BaAgNiP2 in I-4m2, (100) surface, 8.2 Å film by DFT (PBEsol) → calculated energy band gap 0.00 eV
tetragonal RbFe₂Bi₂(101) in I4/mmm, #139, 7.0 Å thin film by DFT (PBE) → calculated energy band gap 0.00 eV
monoclinic GeSiO₄(010) in P2₁/c, #14, 8.7 Å thin film by DFT (PBEsol) → calculated energy band gap 2.63 eV
zinc blende InP(110) in F4̄3m, #216, 10.4 Å thin film by DFT (PBEsol) → calculated energy band gap 1.00 eV [measured: bulk InP (cubic (-43m), F-43m): band gap 1.35 eV]
TiPt₃, (111) thin film, thickness ≈ 9 Å by WC → calculated energy band gap 0.00 eV
α-WB(110) in I4₁/amd, #141, 5.5 Å thin film by vdW-DF → calculated energy band gap 0.00 eV [measured: bulk WB (I41/amd): band gap 0 eV (a metal, no gap)]
gamma-GaSe in R3m, sheet, 3 layers by HSE06@PBE → calculated energy band gap 2.13 eV [measured: GaSe (R3m): band gap 3.5 eV (film, doped, 1 layer, 77 K, Scanning tunnelling spectroscopy)]
trigonal CdHgBeTe₃(112̄0) in P3m1, #156, 4.5 Å thin film by DFT (PBE) → calculated energy band gap 1.91 eV